First-principles data

Formula & Symmetry & Case & Theory & Remark & Result & lab value \\
\hline
antiferrodistortive strontium titanium oxide & - & - & DFT (PBE) & - & cell volume per atom 12.3 A^3/atom & volume 11.84 Å³/atom (diffraction) \\
TaSi₄C₅ & P3m1 & neutral interstitial Si (Siᵢ), 40-site supercell, all Δμ = 0 relative to the elemental phases & DFT (PBE) & - & formation energy 2.80 eV & - \\
Cu₂CaSrSb₂ & P-3m1 & (11-20) surface, slab thickness = 6.8 Å & DFT (PBEsol) & doubtful: it includes the strain energy of another functional's geometry & γ_surf 1.00 J/m² & - \\
TiLaSi₂ & Pmn2₁ & (100) surface, slab thickness = 7.5 Å & DFT (PBEsol) & - & electron work function 3.42 eV & - \\
Ni₂SrGe₂ & I4/mmm & (100) surface, slab thickness = 6.2 Å & DFT (PBEsol) & - & electron work function 3.65 eV & - \\
GeO₂ (germanium oxide) & I4₁/amd & (001) surface, slab thickness = 13.7 Å & DFT (PBE) & - & electron work function 6.91 eV & GeO2 (rutile, P42/mnm): work function 5.5 eV \\
Mo₄SSe₇ & Cm & ultrathin sheet, 1 monolayer & r²SCAN+D3(BJ) & - & electron band mass 0.51 m_e & - \\
CoFeCrScO₆ & R3 & - & DFT (PBEsol) & - & cell volume per atom 9.7 A^3/atom & - \\
Mo₃Nb₂ & C2/m & (100) surface, slab thickness = 13.0 Å & optB88-vdW & - & electron work function 4.33 eV & - \\
Ti₄ZrN₅ & Immm & - & DFT (PBEsol) & - & ΔHf -1.92 eV per atom & - \\
FeSi-type cobalt monogermanide & - & (001) surface, slab thickness = 9.1 Å & SCAN & - & electron work function 4.56 eV & - \\
Al₂PAs & R3m & (11-20) surface, slab thickness = 9.9 Å & r²SCAN+D4 & - & E_vac − E_CBM 4.62 eV & - \\
β-germanium(IV) nitride & - & (0001) surface, slab thickness = 6.2 Å & DFT (PBE) & doubtful: it includes the strain energy of another functional's geometry & γ_surf 1.85 J/m² & - \\
Ga₃As₂Sb & Cc & (010) surface, slab thickness = 3.6 Å & BLYP & - & IP 4.71 eV & - \\
Zr₂CaBaO₆ & Imm2 & (100) surface, slab thickness = 5.9 Å & MACE-MPA-0 (machine-learned potential) & doubtful: the cells may differ in a second way, such as a distortion that only some of them made, so their differences needn't come from the stated change & γ_surf 0.83 J/m² & - \\
α-gallium(III) nitride & - & (10-10) surface, slab thickness = 5.5 Å & PBEsol+D3(BJ) & - & E_vac − E_CBM 3.82 eV & electron affinity 4.06 eV ((10-10) face, scanning tunnelling spectroscopy in vacuum) \\
AlGaIn₃PAs₄ & Cm & - & DFT (PBEsol) & doubtful: the gap is so narrow that the bands may be inverted & electron band mass 0.02 m_e & - \\
Zr₂SrBaO₆ & I-42m & - & rigid-ion Morse (force field) & without LO-TO splitting & highest phonon wavenumber at q = 0 (without LO–TO splitting) 943 cm-1 & - \\
TiWSe₄ & Pmma & - & PBE+rVV10L & doubtful: it includes the strain energy of another functional's geometry & ΔHf -0.71 eV per atom & - \\
W₃NbSe₈ & Pm & - & r²SCAN+D3(BJ) & - & ΔHf -0.60 eV per atom & - \\
hexagonal FeTe & P63/mmc & (10-10) surface, 7.1 Å film & DFT (LDA) & doubtful: it includes the strain energy of another functional's geometry & γ_surf 0.99 J/m² & - \\
ZrCo₂Si₂ & I4/mmm & (100) surface, slab thickness = 7.4 Å & PET-OMAD-S (machine-learned potential) & - & γ_surf 2.69 J/m² & - \\
TeO₃ (tellurium trioxide) & R-3c & - & HSE06@PBE & - & calculated largest gap near EF 2.396 eV; calculated electronic gap between occupied and empty levels 2.396 eV & band gap 3.25 eV (VF3-type rhombohedral (phase I, beta-TeO3), powder) \\
SnTaSe₄ & P2/m & ultrathin sheet, 1 monolayer & PBE+D3(BJ) & - & electron work function 5.26 eV & - \\
Pt₂GeSi & Pmma & neutral vacancy on the Pt sublattice (VPt) (next to 2 Ge and 4 Si), 32-site supercell & DFT (PBEsol) & - & mean outward relaxation of the nearest neighbours around the defect -0.035 Å; largest host-atom relaxation distance 0.166 Å & - \\
L12 trinickel silicide & - & neutral Si-on-Ni antisite (SiNi), supercell size: 32 atoms, chemical potential limit: Si-rich & DFT (LDA) & doubtful: it includes the strain energy of another functional's geometry & formation energy -0.54 eV & - \\
NbTaN & P3m1 & (11-20) surface, slab thickness = 6.2 Å & DFT (PBEsol) & - & electron work function 3.68 eV & - \\
WSeS (tungsten sulfoselenide) & C2/m & ultrathin sheet, 1 monolayer & r²SCAN+rVV10 & - & E_vac − E_CBM 3.77 eV & - \\
rutile vanadium dioxide & P4₂/mnm & substitutional F impurity at the O site (F_O), dopant: F, 25% & DFT (PBEsol) & - & a-axis lattice constant 4.617 Å; lattice constant c 2.858 Å; mean distance between the dopant and its 3 nearest neighbours 2.091 Å; lattice volume change on a per-atom basis 5.468 % & - \\
Zn₃Na₂Te₄ & P-43m & - & SevenNet-0 (machine-learned potential) & - & compression modulus 38 GPa & - \\
WC-type molybdenum mononitride & - & (11-20) surface, slab thickness = 5.7 Å & PW91 & - & average DOS within approximately ±0.2 eV of the Fermi level 0.472 states/eV per atom & - \\
BiRbK₂ & Fm-3m & - & DFT (r2SCAN) & doubtful: the cell and its end members may not have kept one structure & mixing energy relative to Rb₃Bi and K₃Bi in the Fm-3m structure -22.41 meV atom⁻¹ & - \\